PBEsol run on rhombohedral scandium trifluoride (ScF₃) [R3̄c] (remark: without LO-TO splitting) finished: maximum zone-center phonon frequency (no LO-TO splitting) = 637 cm⁻¹; vs observed: ScF3 (Pm-3m): highest zone-centre phonon = 520 cm⁻¹ (powder, infrared absorption band)
Tersoff (force field) run on trigonal GeSi₅ [P3m1], at 1 GPa (remark: without LO-TO splitting) finished: maximum zone-center phonon frequency (no LO-TO splitting) = 534 cm⁻¹
PET-OMAD-S (machine-learned potential) run on cubic cobalt aluminide (CoAl) [P2₁3] (remark: without LO-TO splitting) finished: maximum zone-center phonon frequency (no LO-TO splitting) = 413 cm⁻¹
PW91 run on tetragonal ScInN₂ [P4/mmm], -1% uniaxial strain along [110] (remark: without LO-TO splitting) finished: maximum zone-center phonon frequency (no LO-TO splitting) = 489 cm⁻¹